At the PET-OMAD-S (machine-learned potential) level, cubic AuAgZn2 (space group Fm-3m) shows a Voigt–Reuss–Hill shear modulus of 25.85 GPa, a Hill-averaged Young's modulus of 72.32 GPa, a C11 of 127.4 GPa, a C12 of 114.7 GPa, a C44 of 59.24 GPa and a Poisson's ratio (Voigt–Reuss–Hill average) of 0.399.

According to MACE-MPA-0 (machine-learned potential), TaGaB4 (space group Pmmm) (remark: doubtful: it relaxed to a cell whose proportions differ from the given one's by over 8%) has a Voigt–Reuss–Hill shear modulus of 79.23 GPa and a Hill-averaged Young's modulus of 216.1 GPa.

At the DFT-LDA level, hexagonal Na3Sb (space group P6_3/mmc) (keeping the Na3As lattice) shows a Voigt–Reuss–Hill shear modulus of 20.39 GPa, a Hill-averaged Young's modulus of 52.83 GPa, a C11 of 84.81 GPa, a C12 of 35.41 GPa and a C13 of 15.07 GPa.

According to PET-MAD-S 1.6 (machine-learned potential), Al4HfZrC5 (space group R3m) has a Voigt–Reuss–Hill shear modulus of 139.8 GPa, a Hill-averaged Young's modulus of 332.0 GPa, a C11 of 375.8 GPa, a C12 of 107.1 GPa, a C13 of 64.93 GPa and a C33 of 369.7 GPa.

At the DFT-LDA level, ZrS2 (space group P-3m1) shows a Voigt–Reuss–Hill shear modulus of 31.65 GPa, a Hill-averaged Young's modulus of 77.03 GPa, a C11 of 151.9 GPa, a C12 of 29.75 GPa and a C13 of 11.13 GPa.

At the MACE-MPA-0 (machine-learned potential) level, tetragonal Li2CoSe2 (space group P-4m2) (remark: not the ground state) shows a Voigt–Reuss–Hill shear modulus of 12.18 GPa, a Hill-averaged Young's modulus of 31.92 GPa, a C11 of 52.20 GPa, a C12 of 14.90 GPa, a C13 of 18.36 GPa and a C33 of 44.40 GPa.

At the MACE-MPA-0 (machine-learned potential) level, orthorhombic PbSiGe2 (space group Pmm2) (keeping the SnSiGe2 lattice) shows a Voigt–Reuss–Hill shear modulus of 20.59 GPa, a Hill-averaged Young's modulus of 56.42 GPa, a Poisson's ratio (Voigt–Reuss–Hill average) of 0.370, a longitudinal sound speed in the polycrystalline material of 3.989 km/s, a polycrystalline shear wave velocity of 1.812 km/s and a Debye temperature from elastic wave velocities of 207.4 K.

At the r²SCAN level, zinc-blende CdSe (space group F-43m) shows a Voigt–Reuss–Hill shear modulus of 15.08 GPa, a Hill-averaged Young's modulus of 41.26 GPa, a C11 of 63.09 GPa, a C12 of 46.42 GPa and a C44 of 22.42 GPa. Measurements on CdSe (F-43m) find a Young's modulus of 53 GPa (film, on GaSb (211)B substrate, nanoindentation). Measurements on CdSe (P63mc) find a shear modulus of 15.29 GPa (polycrystal, 295 K, from pulse-echo speeds of sound).

According to GFN1-xTB (tight binding), orthorhombic ordered Si0.5Ge0.5 (space group Pmna) has a Voigt–Reuss–Hill shear modulus of 39.47 GPa and a Hill-averaged Young's modulus of 101.4 GPa.

At the r²SCAN level, tetragonal Ba2GaSbO6 (space group P4/mmm) shows a Voigt–Reuss–Hill shear modulus of 99.48 GPa, a Hill-averaged Young's modulus of 243.5 GPa, a C11 of 290.9 GPa, a C12 of 100.0 GPa and a C13 of 92.71 GPa.

At the MACE-MPA-0 (machine-learned potential) level, rhombohedral Sc6InN7 (space group R-3m) shows a Voigt–Reuss–Hill shear modulus of 136.4 GPa, a Hill-averaged Young's modulus of 328.6 GPa, a C11 of 398.2 GPa, a C12 of 97.84 GPa, a C13 of 79.73 GPa and a C33 of 360.3 GPa.

According to PET-MAD-S 1.6 (machine-learned potential), cubic ZrCd3 (space group Pm-3m) has a Voigt–Reuss–Hill shear modulus of 21.40 GPa, a Hill-averaged Young's modulus of 58.39 GPa, a C11 of 78.90 GPa, a C12 of 67.86 GPa, a C44 of 48.05 GPa and a Poisson's ratio (Voigt–Reuss–Hill average) of 0.364.

At the GGA-PBE level, orthorhombic NaHgHBr2 (space group Pmmm) (pressure: 5 GPa) shows a Voigt–Reuss–Hill shear modulus of 10.22 GPa and a Hill-averaged Young's modulus of 28.74 GPa.

At the GGA-PBEsol level, trigonal Cu2InScO4 (space group P-3m1) shows a Voigt–Reuss–Hill shear modulus of 41.86 GPa, a Hill-averaged Young's modulus of 114.3 GPa, a C11 of 196.8 GPa, a C12 of 75.40 GPa and a C13 of 109.5 GPa.

According to MACE-MPA-0 (machine-learned potential), hexagonal TaB2 (space group P6_3/mmc) has a Voigt–Reuss–Hill shear modulus of 236.4 GPa, a Hill-averaged Young's modulus of 575.0 GPa, a C11 of 607.0 GPa, a C12 of 149.4 GPa, a C13 of 200.1 GPa and a C33 of 753.2 GPa. Measurements on TaB2 (P6/mmm) find a shear modulus of 228 GPa (powder) and a Young's modulus of 478 GPa (ceramic, 298 K, extrapolated to zero porosity).

According to GGA-PBEsol, Cu2O (space group Pn-3m) (remark: doubtful) has a Voigt–Reuss–Hill shear modulus of 4.35 GPa, a Hill-averaged Young's modulus of 12.92 GPa, a C11 of 153.7 GPa, a C12 of 137.3 GPa, a C44 of 2.77 GPa and a Poisson's ratio (Voigt–Reuss–Hill average) of 0.485. As measured, it has a shear modulus of 10.35 GPa (Cu2O type, Hill average from single-crystal elastic constants, ultrasonic pulse), a Young's modulus of 30.12 GPa (cuprite, 293 K), a C11 of 121 GPa (cuprite, simple cubic, quoted earlier experiment), a C12 of 100.3 GPa (pulse-echo), a C44 of 13.6 GPa (cuprite, 293 K) and a Poisson's ratio of 0.454 (single crystal, ultrasonic).

According to PET-OMAD-S (machine-learned potential), TaNbAsSb (space group Imm2) has a Voigt–Reuss–Hill shear modulus of 73.15 GPa, a Hill-averaged Young's modulus of 189.7 GPa, a Poisson's ratio (Voigt–Reuss–Hill average) of 0.296, a longitudinal sound speed in the polycrystalline material of 4.948 km/s, a polycrystalline shear wave velocity of 2.662 km/s and a Debye temperature from elastic wave velocities of 332.0 K.

According to SevenNet-0+D3(BJ) (machine-learned potential), tetragonal CdBe4Se5 (space group I-4m2) has a Voigt–Reuss–Hill shear modulus of 25.66 GPa, a Hill-averaged Young's modulus of 68.27 GPa, a C11 of 113.2 GPa, a C12 of 31.95 GPa, a C13 of 53.62 GPa and a C33 of 99.09 GPa.

According to PET-OMat-S (machine-learned potential), hcp Cd has a Voigt–Reuss–Hill shear modulus of 8.05 GPa, a Hill-averaged Young's modulus of 22.68 GPa, a C11 of 60.50 GPa, a C12 of 44.59 GPa, a C13 of 33.90 GPa and a C33 of 41.90 GPa. Experimentally, Cd (P63/mmc) has a shear modulus of 24.1 GPa, a Young's modulus of 49.9 GPa (polycrystal, 291 K, cast, static or longitudinal vibrations), a C11 of 114.5 GPa (hcp, single crystal, 300 K, adiabatic), a C12 of 39.8 GPa (single crystal, 298 K), a C13 of 40.53 GPa (hcp, single crystal, 300 K, adiabatic) and a C33 of 51.3 GPa (hexagonal, single crystal, 293 K, ultrasonic).

According to GFN1-xTB (tight binding), rhombohedral Ga6AlP3As4 (space group R3m) has a Voigt–Reuss–Hill shear modulus of 32.93 GPa, a Hill-averaged Young's modulus of 84.00 GPa, a C11 of 112.1 GPa, a C12 of 41.59 GPa, a C13 of 34.02 GPa and a C33 of 117.6 GPa.

At the GGA-PBE level, rhombohedral Sc2GaAlO6 (space group R3) (keeping the Sc2InAlO6 lattice) shows a Voigt–Reuss–Hill shear modulus of 51.96 GPa, a Hill-averaged Young's modulus of 133.3 GPa, a C11 of 239.6 GPa, a C12 of 99.77 GPa and a C13 of 27.81 GPa.

At the GGA-PBE level, trigonal Ga2AlN3 (space group P-3m1) shows a Voigt–Reuss–Hill shear modulus of 154.7 GPa, a Hill-averaged Young's modulus of 377.2 GPa, a C11 of 487.1 GPa, a C12 of 116.1 GPa and a C13 of 68.71 GPa.

According to PET-OMAD-S+D3(BJ) (machine-learned potential), trigonal Ga8N5P3 (space group P3m1) has a Voigt–Reuss–Hill shear modulus of 62.63 GPa, a Hill-averaged Young's modulus of 161.8 GPa, a C11 of 209.1 GPa, a C12 of 83.76 GPa, a C13 of 79.02 GPa and a C33 of 271.8 GPa.

According to SevenNet-0+D3(BJ) (machine-learned potential), orthorhombic CuGaS2 (space group Amm2) has a Voigt–Reuss–Hill shear modulus of 18.81 GPa, a Hill-averaged Young's modulus of 51.63 GPa, a highest Γ-point phonon frequency of the simulation cell of 337.4 1/cm, an energy per atom referenced to the I-42d atomic arrangement of 81.16 meV/atom, a Poisson's ratio (Voigt–Reuss–Hill average) of 0.372 and a longitudinal sound speed in the polycrystalline material of 4.580 km/s.